Calculated properties

With PBEsol, we obtain for FeRu3Ga12 [Amm2, orthorhombic] ((001)-plane biaxial strain: +1.2%) (remark: without LO-TO splitting) a maximum zone-center phonon frequency (no LO-TO splitting) of 333 cm^-1.

With r2SCAN, we obtain for CuInC4N4 [P-43m] (remark: doubtful: two programs disagree under PBEsol; without LO-TO splitting) a maximum zone-center phonon frequency (no LO-TO splitting) of 2268 cm^-1.

Calculations on RhCu2In [P4/mmm, tetragonal] with r2SCAN (remark: without LO-TO splitting) yield a maximum zone-center phonon frequency (no LO-TO splitting) of 225 cm^-1.

With HSE06, we obtain for RuCu3Al4 [P4/mmm, tetragonal] (remark: without LO-TO splitting) a maximum zone-center phonon frequency (no LO-TO splitting) of 408 cm^-1.

With PBEsol, we obtain for ZrNiCuSi2 [I-4m2, tetragonal] (-2.4% axial strain in the [100] direction) (remark: without LO-TO splitting) a maximum zone-center phonon frequency (no LO-TO splitting) of 515 cm^-1.

Calculations on TiPd2In [Fm-3m, cubic] with optB88-vdW (remark: without LO-TO splitting) yield a maximum zone-center phonon frequency (no LO-TO splitting) of 177 cm^-1.

With PET-OMat-S (machine-learned potential), we obtain for Ta4GeSn3 [Cm, monoclinic] (remark: without LO-TO splitting) a maximum zone-center phonon frequency (no LO-TO splitting) of 211 cm^-1.

Calculations on CsLiAu2F8 [Imm2] with PET-MAD-S 1.6 (machine-learned potential) (remark: without LO-TO splitting) yield a maximum zone-center phonon frequency (no LO-TO splitting) of 619 cm^-1.

Calculations on Sc2Se [P63mc, hexagonal] (with the lattice vectors of Sc2S) with PBEsol (remark: without LO-TO splitting) yield a maximum zone-center phonon frequency (no LO-TO splitting) of 295 cm^-1.

Calculations on GaSc4InN6 [P3m1, trigonal] with PET-OMAD-S (machine-learned potential) (remark: without LO-TO splitting) yield a maximum zone-center phonon frequency (no LO-TO splitting) of 644 cm^-1.

With PBEsol, we obtain for Rb2HfBr4I2 [C2/m] (on the lattice of Rb2TiBr4I2) (remark: without LO-TO splitting) a maximum zone-center phonon frequency (no LO-TO splitting) of 200 cm^-1.

Calculations on Ti6CuTe2 [P-62m] with PET-OMAD-S (machine-learned potential) (remark: without LO-TO splitting) yield a maximum zone-center phonon frequency (no LO-TO splitting) of 292 cm^-1.

Calculations on Ge4AsP3 [I4mm, tetragonal] (9 GPa) with PBEsol (remark: without LO-TO splitting) yield a maximum zone-center phonon frequency (no LO-TO splitting) of 347 cm^-1.

Calculations on MgZr3N [Pm-3m, cubic] with PET-OMAD-S (machine-learned potential) (remark: without LO-TO splitting) yield a maximum zone-center phonon frequency (no LO-TO splitting) of 543 cm^-1.

Calculations on Ca3Cd2As4 [C2/m] with PET-OMat-S (machine-learned potential) (remark: without LO-TO splitting) yield a maximum zone-center phonon frequency (no LO-TO splitting) of 205 cm^-1.

Calculations on CrFe4 [I4/mmm] with r2SCAN (remark: doubtful; without LO-TO splitting) yield a maximum zone-center phonon frequency (no LO-TO splitting) of 313 cm^-1.

Calculations on KLiO [F-43m, cubic] (with the lattice vectors of LiAgO) with PBEsol (remark: without LO-TO splitting) yield a maximum zone-center phonon frequency (no LO-TO splitting) of 450 cm^-1.

With r2SCAN, we obtain for Ti2As [I4/mmm, tetragonal] (remark: without LO-TO splitting) a maximum zone-center phonon frequency (no LO-TO splitting) of 382 cm^-1.

Calculations on Al2NP [Pmn21] with PET-OMAD-S (machine-learned potential) (remark: without LO-TO splitting) yield a maximum zone-center phonon frequency (no LO-TO splitting) of 621 cm^-1.

With LDA, we obtain for YGaOSe2 [P4/nmm, tetragonal] (remark: without LO-TO splitting) a maximum zone-center phonon frequency (no LO-TO splitting) of 527 cm^-1.

With PBEsol, we obtain for LaScNi2Ga2 [P-3m1, trigonal] (remark: without LO-TO splitting) a maximum zone-center phonon frequency (no LO-TO splitting) of 254 cm^-1.

Calculations on RbCrS2 [R3m, rhombohedral] ((10-10)-plane biaxial strain: -2%) with PBEsol0 (remark: without LO-TO splitting) yield a maximum zone-center phonon frequency (no LO-TO splitting) of 363 cm^-1.

Calculations on MoAl2Cu [P4/mmm, tetragonal] with EAM (force field) (remark: doubtful: it relaxed to a cell whose proportions differ from the given one's by over 8%; without LO-TO splitting) yield a maximum zone-center phonon frequency (no LO-TO splitting) of 273 cm^-1.

Calculations on Cu2Ga2SeTe3 [C2, monoclinic] ((001)-plane biaxial strain: -3.6%, cell clamped out of plane) with HSE06 (remark: without LO-TO splitting) yield a maximum zone-center phonon frequency (no LO-TO splitting) of 254 cm^-1.

Calculations on KNa2BiBr6 [R3, rhombohedral] ((0001)-plane biaxial strain: +1.6%) with HISS (remark: without LO-TO splitting) yield a maximum zone-center phonon frequency (no LO-TO splitting) of 165 cm^-1.

Calculations on CuInSTe [I212121, orthorhombic] with r2SCAN (remark: without LO-TO splitting) yield a maximum zone-center phonon frequency (no LO-TO splitting) of 274 cm^-1.

With MACE-MPA-0 (machine-learned potential), we obtain for LiPd2H [Fd-3m, cubic] (remark: without LO-TO splitting) a maximum zone-center phonon frequency (no LO-TO splitting) of 1256 cm^-1.

In experiments on unstrained Si (4-layer polytype, P63/mmc), the highest zone-centre phonon is 516 cm⁻¹ (powder, Raman at room temperature). With SCC-DFTB (tight binding), we obtain for hexagonal diamond Si [P63/mmc] (+4.5% shear strain between [1-100] and [0001]) (remark: without LO-TO splitting) a maximum zone-center phonon frequency (no LO-TO splitting) of 509 cm^-1.

With PET-OMat-S (machine-learned potential), we obtain for Hf2FeRh [P4/mmm] (remark: without LO-TO splitting) a maximum zone-center phonon frequency (no LO-TO splitting) of 195 cm^-1.

Calculations on LaGaSe2 [P21, monoclinic] ((001)-plane biaxial strain: +1%) with HSE06 (remark: without LO-TO splitting) yield a maximum zone-center phonon frequency (no LO-TO splitting) of 227 cm^-1.

With r2SCAN, we obtain for Ag2ZnPbSe4 [I-4, tetragonal] (with the lattice vectors of Ag2ZnPbS4) (remark: without LO-TO splitting) a maximum zone-center phonon frequency (no LO-TO splitting) of 259 cm^-1.

Calculations on CdSnS2 [R-3m] (on the lattice of PbSnS2) with PBEsol (remark: without LO-TO splitting) yield a maximum zone-center phonon frequency (no LO-TO splitting) of 201 cm^-1.